Calculated properties

We ran PET-OMat-S (machine-learned potential) on Cs2Zn3GeAs4 [C222] and found that its lowest optical phonon frequency at Γ (imaginary shown as negative) is 40.69 cm⁻¹.
When hexagonal Co-Cu compound CoCu [P-6m2, #187] is calculated with rSCAN, the magnetization M is 0.90 μB/atom.
When trigonal barium titanium vanadium sulfide (Ba2TiVS6) [P-3m1, #164] (+2.25% isotropic strain within the (0001) plane) is calculated with optB88-vdW (remark: doubtful), the density of states within about 0.2 eV of the Fermi energy is 0.294 states/eV per atom.
When monoclinic hafnium titanium vanadium oxide (Hf2TiVO8) [P2/m, #10] is calculated with rSCAN (remark: doubtful), the harmonic average of the effective mass of holes over crystal directions is 2.456 m_0.
Experimentally, BN (hexagonal (h-BN), P63/mmc) has a smallest direct gap of 6.45 eV (film, doped, 300 K, photocurrent excitation spectroscopy). When h-BN [P63/mmc, #194] (-1.5% [0001] uniaxial strain) is calculated with HSE06@PBE, the calculated direct gap Eg,dir is 4.735 eV.
We ran revPBE on an atomically thin sheet of Bi1 Sb1 Se1 Te2 and found that its conduction-band effective mass is 0.10 m_0.
When hexagonal Ru-Pt compound Ru5Pt [P-6m2, #187] (-0.75% isotropic strain within the (0001) plane) is calculated with r2SCAN, the average volume per atom is 13.7 Å³/atom.
We ran MACE-MPA-0 (machine-learned potential) on monoclinic iridium platinum nickel silicide (IrPtNi2Si4) [Pm, #6] (remark: without LO-TO splitting) and found that its highest phonon wavenumber at q = 0 (without LO–TO splitting) is 427 cm⁻¹.